Calculated properties

We ran r2SCAN meta-GGA on Sr$_{3}$ErCrO$_{6}$ [R-3c] and found that its E$_{f}$ is -3.15 eV atom⁻¹.
When ZnIn$_{2}$Ga$_{2}$O$_{7}$ [P6$_{3}$/mmc] is calculated with r2SCAN meta-GGA, the E$_{f}$ is -1.77 eV atom⁻¹.
Experiment gives Ca(H2PO2)2 (C2/c) a formation enthalpy of -1752.7 kJ/mol (single crystal, 298 K). When Ca(H$_{2}$PO$_{2}$)$_{2}$ [C2/c] is calculated with r2SCAN+rVV10, the E$_{f}$ is -1.64 eV atom⁻¹.
We ran r2SCAN meta-GGA on Ir$_{3}$Ge$_{5}$Si$_{2}$ [I4/mmm] and found that its E$_{f}$ is -0.26 eV atom⁻¹.
We ran r2SCAN meta-GGA on Rb$_{2}$Li$_{3}$InS$_{4}$ [P4$_{2}$22] and found that its E$_{f}$ is -1.39 eV atom⁻¹.
We ran r2SCAN meta-GGA on PdPtCu [P3m1] and found that its E$_{f}$ is -0.10 eV atom⁻¹.
When Ni$_{5}$Zn$_{3}$Ge$_{2}$ [R-3m] is calculated with r2SCAN meta-GGA, the E$_{f}$ is -0.23 eV atom⁻¹.
When Ni$_{2}$ZrTe$_{4}$ [P-3m1] is calculated with r2SCAN+rVV10, the E$_{f}$ is -0.43 eV atom⁻¹.
When CePdSi$_{3}$ [I4mm] is calculated with r2SCAN meta-GGA, the E$_{f}$ is -0.69 eV atom⁻¹.
When Pd$_{4}$Te [Cmcm] is calculated with r2SCAN meta-GGA, the E$_{f}$ is -0.15 eV atom⁻¹.
We ran r2SCAN+rVV10 on CrRh$_{2}$Te$_{4}$ [C2/m] and found that its E$_{f}$ is -0.43 eV atom⁻¹.
We ran r2SCAN+rVV10 on TlSbF$_{8}$ [P-1] and found that its E$_{f}$ is -2.29 eV atom⁻¹.
We ran r2SCAN meta-GGA on SrPdGa [Pnma] and found that its E$_{f}$ is -0.68 eV atom⁻¹.
Measurements on PdAl (phase not stated) find a formation enthalpy of -39 kcal/mol (298 K). We ran r2SCAN meta-GGA on PdAl [R-3] and found that its E$_{f}$ is -0.92 eV atom⁻¹.
Experimentally, LiCoO2 (R-3m) has a formation enthalpy of -679.6 kJ/mol, or -1.761 eV/atom (powder, 300 K). When LiCoO2 [Fd-3m] is calculated with r2SCAN meta-GGA, the E$_{f}$ is -1.75 eV atom⁻¹.
When NbTcSb [F-43m] is calculated with GGA-PBE, the E$_{f}$ is -0.04 eV atom⁻¹.